Calculated properties

Experimentally, Ni3C (R-3c) has a formation enthalpy of 9.2 kcal/mol (298 K). DFT (PBEsol) predicts that Ni3C in P6322, No. 182 has a ΔEf of 0.01 eV atom⁻¹.

r2SCAN meta-GGA gives Zr3Ni2PdAl3 in P-62m a ΔEf of -0.71 eV atom⁻¹.

MACE-MPA-0 (machine-learned potential) gives In8AlGaP4Sb6 in C2 a ΔEf of -0.16 eV atom⁻¹.

BEEF-vdW gives Al2Si2SO5 in Cm, No. 8 a ΔEf of -2.35 eV atom⁻¹.

r2SCAN meta-GGA gives Mg8Au2Cu4AlGa in P2/m, No. 10 (remark: doubtful: it includes the strain energy of another functional's geometry) a ΔEf of -0.21 eV atom⁻¹.

vdW-DF3-opt1 predicts that Cd3HgSeS3 in Amm2 (remark: doubtful: it includes the strain energy of another functional's geometry) has a ΔEf of -0.56 eV atom⁻¹.

r2SCAN meta-GGA predicts that BaSr3Cu4O6 in P1, No. 1 has a ΔEf of -1.88 eV atom⁻¹.

DFT-LDA predicts that KScSe2 in R3m, No. 160 (remark: doubtful: it includes the strain energy of another functional's geometry) has a ΔEf of -1.65 eV atom⁻¹.

rSCAN gives SrHgO2 in R-3m (remark: doubtful: it includes the strain energy of another functional's geometry) a ΔEf of -1.85 eV atom⁻¹.

BEEF-vdW gives Pd8Zn3P2 in Cmmm, No. 65 (remark: doubtful: it includes the strain energy of another functional's geometry) a ΔEf of -0.40 eV atom⁻¹.

HSE06 hybrid DFT gives Co6Ga4SnGe3 in C2 (remark: doubtful: it includes the strain energy of another functional's geometry) a ΔEf of 0.06 eV atom⁻¹.

r2SCAN meta-GGA predicts that InAuNiSn in C2/m has a ΔEf of -0.22 eV atom⁻¹.

r²SCAN+rVV10 predicts that Mg4NiO5 in C2/m, No. 12 (remark: doubtful: it includes the strain energy of another functional's geometry) has a ΔEf of -2.66 eV atom⁻¹.

PET-MAD-S 1.6 (machine-learned potential) predicts that HfPd2Si2 in I4/mmm, No. 139 has a ΔEf of -0.70 eV atom⁻¹.

r2SCAN meta-GGA gives Cs2TiClBr5 in I4mm, No. 107 a ΔEf of -1.93 eV atom⁻¹.

r2SCAN meta-GGA predicts that Cs2UI5Br in I4mm, No. 107 has a ΔEf of -1.71 eV atom⁻¹.

DFT (PBEsol) gives Pd2Te3 in P-3m1, No. 164 a ΔEf of -0.36 eV atom⁻¹.

WC predicts that Cu8SiGe in P4/m has a ΔEf of -0.05 eV atom⁻¹.

optB88-vdW predicts that Fe2Ni7 in P-31m, No. 162 (remark: doubtful: it includes the strain energy of another functional's geometry) has a ΔEf of -0.03 eV atom⁻¹.

PET-OMat-S (machine-learned potential) gives YNi6Ge6 in P6/mmm, No. 191 a ΔEf of -0.39 eV atom⁻¹.

DFT (PBEsol) gives CeRu4Sn6 in I-42m, No. 121 a ΔEf of -0.36 eV atom⁻¹.

WC predicts that Y4Ag in I4/mmm, No. 139 (remark: doubtful: it includes the strain energy of another functional's geometry) has a ΔEf of -0.09 eV atom⁻¹.

In the lab, ZrTiO4 (alloy, Pbcn) shows a formation enthalpy of -2024 kJ/mol (298 K, oxide-melt solution calorimetry). MS-PBEl predicts that ZrTiO4 in I41md, No. 109 (remark: doubtful: it includes the strain energy of another functional's geometry) has a ΔEf of -3.18 eV atom⁻¹.

r2SCAN meta-GGA gives CaLa3In8 in R3m a ΔEf of -0.58 eV atom⁻¹.

BEEF-vdW gives Ir3Rh3Al8 in Pm, No. 6 a ΔEf of -0.85 eV atom⁻¹.

SCAN+rVV10 gives InGeTe3 in P-31m, No. 162 a ΔEf of -0.20 eV atom⁻¹.

PET-OMat-S (machine-learned potential) gives LiAlSe2 in I-42d a ΔEf of -1.10 eV atom⁻¹.

HSE06 hybrid DFT predicts that Y5Sc4In4 in I4/m, No. 87 (remark: doubtful: it includes the strain energy of another functional's geometry) has a ΔEf of -0.44 eV atom⁻¹.

r2SCAN meta-GGA predicts that La4Ir4Zn3Pd in P2/m has a ΔEf of -0.65 eV atom⁻¹.

DFT-LDA predicts that Mg5Cu in P-62m, No. 189 (remark: doubtful: it includes the strain energy of another functional's geometry) has a ΔEf of 0.06 eV atom⁻¹.

HSE06 hybrid DFT predicts that Sn2Ge5C in Pm, No. 6 (remark: doubtful: it includes the strain energy of another functional's geometry) has a ΔEf of 0.38 eV atom⁻¹.

DFT (PBEsol) gives Al2BPAs2 in P3m1, No. 156 a ΔEf of -0.09 eV atom⁻¹.